Within PBEsol, KAgO2 (Pmmm) is found to have a calculated minimum vertical band gap of 1.156 eV.
Within PBEsol, BaSrSbCl (R3m) is found to have a calculated minimum vertical band gap of 1.032 eV.
RuO4 (C2/c, No. 15) (uniaxial strain ∥ [100]: -0.75%) was studied in r²SCAN+D3(BJ), where its calculated minimum vertical band gap equals 2.649 eV.
Within PBE0, SnCdPb2Se4 (P3m1, No. 156) (cell parameters taken from Pb2CdZnSe4) is found to have a calculated minimum vertical band gap of 2.104 eV.
Within rVV10, C6H6O4 (P21, No. 4) (at a pressure of 2 GPa) is found to have a calculated minimum vertical band gap of 3.060 eV.
ordered Zn0.5Mg0.5Se (Pmc21, No. 26) was studied in HSE06, where its calculated minimum vertical band gap equals 2.949 eV and its hole effective mass m_h* harmonically averaged over directions equals 0.441 mₑ.
Within MN15-L, Bi2CuK5 (R-3m, No. 166) is found to have a calculated minimum vertical band gap of 0.445 eV.
NaBrF2 (R-3m) was studied in WC, where its calculated minimum vertical band gap equals 1.511 eV.
Mg2PN3 (Cmc21, No. 36) (+2.4% biaxial strain in (100), no Poisson relaxation) was studied in PBEsol, where its calculated minimum vertical band gap equals 4.139 eV.
Within r2SCAN, Mg2BiSbN4 (Pmn21) is found to have a calculated minimum vertical band gap of 1.836 eV.
TiO2(B) (C2/m) (+2.25% shear strain between [001] and [010]) was studied in PBEsol, where its calculated minimum vertical band gap equals 2.958 eV. In the lab, unstrained TiO2 (anatase, I41/amd) shows a smallest direct gap of 3.98 eV (experiment quoted from earlier work).
Within HSE06, rock salt CdO is found to have a calculated minimum vertical band gap of 2.155 eV. As measured, CdO (Fm-3m) has a smallest direct gap of 2.2 eV.
KNbO3 (Pm-3m) (+1% uniaxial strain along [001], other dimensions held) was studied in PBEsol, where its calculated minimum vertical band gap equals 2.133 eV.
MgCaSrH6 (P3m1, No. 156) was studied in HSEsol, where its calculated minimum vertical band gap equals 4.006 eV and its hole effective mass m_h* harmonically averaged over directions equals 0.435 mₑ.
TiBaSe3 (I4/mcm, No. 140) was studied in HSE06, where its calculated minimum vertical band gap equals 0.553 eV. In the lab, TiBaSe3 (P31c) shows a band gap of 0.2 eV (lowest absorption edge in polarised infrared transmission).
Within HSE06, ordered Mg0.5Zn0.5Pb2SnSe2S2 (Pm, No. 6) (at a pressure of 4 GPa) (remark: doubtful: the k-points may have missed a band edge, or a crossing of bands) is found to have a calculated minimum vertical band gap of 1.086 eV.
SrBaNH (Cm, No. 8) ((010) plane strained biaxially by -2%) was studied in r2SCAN, where its calculated minimum vertical band gap equals 2.159 eV.
Within HSE06, GeSi5 (C222, No. 21) (+3% biaxial strain in (001), no Poisson relaxation) is found to have a calculated minimum vertical band gap of 1.044 eV, a hole effective mass m_h* harmonically averaged over directions of 0.198 mₑ, a strain-induced change in total energy of 23.72 meV/atom and a half-trace of the in-plane stress tensor (compression negative) of 5.909 GPa.
TiGa4O8 (C2/m, No. 12) (at a pressure of 6 GPa) was studied in HSE06, where its calculated minimum vertical band gap equals 4.426 eV.
Sr2CaBr6 (C2/m) (-0.75% uniaxial strain along [001]) was studied in LDA, where its calculated minimum vertical band gap equals 3.871 eV.
zircon-type VScO4 ((110) plane strained biaxially by -1.5%) was studied in vdW-DF-C09, where its calculated minimum vertical band gap equals 2.713 eV. In the lab, unstrained VScO4 (I41/amd) shows an optical gap of 3.49 eV (77 K, lowest band of the luminescence excitation spectrum).
C7H9NO2S (P1) was studied in r²SCAN+D3(BJ) (remark: doubtful: the cell isn't fully relaxed), where its calculated minimum vertical band gap equals 4.354 eV.
Within PBEsol, Sc2CaO4 (Pnma, No. 62) (uniaxial strain ∥ [010]: +4.5%) is found to have a calculated minimum vertical band gap of 3.433 eV.
Within MN15, Bi2CaO6 (P-31m, No. 162) ((10-10) plane strained biaxially by -0.5%) is found to have a calculated minimum vertical band gap of 4.715 eV.